* In₂Ti₂O₇ [No. 227]: r²SCAN+rVV10 volume per atom 11.1 Å³ per atom
* CaBe2P2 [P-3m1]: r²SCAN volume per atom 16.0 Å³ per atom
* LiNdS₂ [No. 141]: r²SCAN+rVV10 volume per atom 22.3 Å³ per atom
* Li₂Pb₂S₃ [No. 12]: r²SCAN+rVV10 volume per atom 22.3 Å³ per atom
* Pb₈Ge₇MoF₄₈ [No. 2]: PBE0 volume per atom 16.3 Å³ per atom
* La₂NI₂ [No. 166]: r²SCAN+rVV10 volume per atom 29.5 Å³ per atom
* double perovskite Ba₂MgMoO₆: r²SCAN volume per atom 13.3 Å³ per atom
* Mg3Ga2Se6 [C2]: r²SCAN+rVV10 volume per atom 25.6 Å³ per atom
* Sr₆Co₅O₁₅ [No. 155]: r²SCAN volume per atom 12.3 Å³ per atom; vs expt.: volume = 12.74 Å³/atom (diffraction)
* AgSeO₃ [No. 12]: r²SCAN+rVV10 volume per atom 15.5 Å³ per atom
* SiTe [No. 36]: r²SCAN+rVV10 volume per atom 28.7 Å³ per atom
* Sc₄CuS₂ [No. 194]: r²SCAN volume per atom 19.4 Å³ per atom
* LiGeSbTe3 [P1]: r²SCANh volume per atom 29.4 Å³ per atom
* Y₅Pd₂Te₂ [No. 64]: r²SCAN volume per atom 26.5 Å³ per atom
* W₂Al [No. 164]: r²SCAN volume per atom 15.5 Å³ per atom
* EuNiIn5 [P4/mmm]: r²SCAN volume per atom 23.0 Å³ per atom
* KMgAsO₄ [No. 148]: r²SCAN volume per atom 14.9 Å³ per atom
* Hf₂SnSb₃ [No. 31]: r²SCAN+rVV10 volume per atom 23.4 Å³ per atom
* WCuGe₂₄Si₃₂P₆ [No. 1]: r²SCAN volume per atom 20.9 Å³ per atom
* Sc₅HfN₆ [No. 12]: r²SCAN volume per atom 11.4 Å³ per atom
* Mn2Se3 [R-3]: r²SCAN volume per atom 21.4 Å³ per atom
* Gd₂Pt [No. 62]: r²SCAN volume per atom 25.7 Å³ per atom; vs expt.: volume = 25.52 Å³/atom (diffraction)
* BaBe2Si2O7 [Pmn21]: r²SCAN0 volume per atom 11.0 Å³ per atom; vs expt.: volume = 11.17 Å³/atom (diffraction)
* HfCl₄ [No. 13]: r²SCAN volume per atom 29.1 Å³ per atom; vs expt.: volume = 27.35 Å³/atom (diffraction)
* LuYO₂(O₂) [No. 8]: r²SCAN+rVV10 volume per atom 12.4 Å³ per atom
* ThPd2Si2 [I4/mmm]: r²SCAN volume per atom 17.9 Å³ per atom
* Pd₂CuAl [No. 225]: r²SCAN volume per atom 13.6 Å³ per atom
* KGaTe₂ [No. 122]: HSE06+D3 volume per atom 33.3 Å³ per atom
* AgMgF3 [Pnma]: r²SCAN volume per atom 11.9 Å³ per atom
* wurtzite-stannite Cu₂CdGeSe₄: r²SCAN volume per atom 23.1 Å³ per atom
* LiNiO₂ [No. 12]: r²SCAN+U+rVV10 volume per atom 8.3 Å³ per atom
* AgPb₁₅Zr₁₆O₄₈ [No. 146]: r²SCAN volume per atom 14.3 Å³ per atom